Volume: calculated and measured

KS2O3 (Cc). Calculations give 17.5 Å³/atom with r²SCAN+rVV10 and 18.34 Å³/atom with r²SCAN. In the lab it is 18.19 Å³/atom (diffraction).

B-Nb2O5 (C2/c). Calculations give 12.07 Å³/atom with r²SCAN, 12.44 Å³/atom with GGA-PBE and 11.62 Å³/atom with LDA. In the lab it is 11.91 Å³/atom (diffraction).

Sr2Pd2Al (Fdd2). Calculations give 25.12 Å³/atom with GGA-PBE, 24.67 Å³/atom with r²SCAN and 23.93 Å³/atom with GGA-PBEsol. Measurements give 24.52 Å³/atom (293 K, diffraction).

Na4FeO3 (Cc). Calculations give 14.73 Å³/atom with r²SCAN+U, 14.82 Å³/atom with GGA-PBEsol and 14.65 Å³/atom with r²SCAN. Measurements give 14.99 Å³/atom (diffraction).

C4H4Li2O6 (Cc). Calculations give 8.95 Å³/atom with r²SCAN+rVV10. Measurements give 9.27 Å³/atom (120 K, diffraction).

Cs2Mg(SO4)2·6H2O (P21/c). Calculations give 11.7 Å³/atom with r²SCAN and 11.35 Å³/atom with r²SCAN+U+rVV10. Measurements give 11.77 Å³/atom (293 K, diffraction).

Sr2P2Se6 (P21/c). Calculations give 27.81 Å³/atom with GGA-PBE, 25.94 Å³/atom with GGA-PBEsol and 27.54 Å³/atom with HSE. Experiment gives 26.68 Å³/atom (diffraction).

PbFe12O19 (P63/mmc). Calculations give 10.69 Å³/atom with r²SCAN, 10.75 Å³/atom with GGA-PBE and 10.8 Å³/atom with HSE. In the lab it is 10.44 Å³/atom (diffraction).